zinc-blende ZnS (F-43m) was studied in GGA-PBEsol (remark: without LO-TO splitting), where its highest phonon wavenumber at q = 0 (without LO–TO splitting) equals 281 cm^-1. In experiments on it, the highest zone-centre phonon is 276.9 cm⁻¹ (inelastic neutron scattering at room temperature).
Within HSE, ordered KMgSb0.5P0.5 (Imma) is found to have a calculated band gap of 2.26 eV.
cubic boron arsenide (F-43m) (under biaxial strain of -1.5% in the (001) plane) was studied in WC, where its calculated band gap equals 0.90 eV. In the lab, unstrained BAs (zincblende, F-43m) shows a band gap of 1.82 eV.
B19 PtMo was studied in GGA-PBEsol, where its volume per atom equals 14.9 Å3/atom.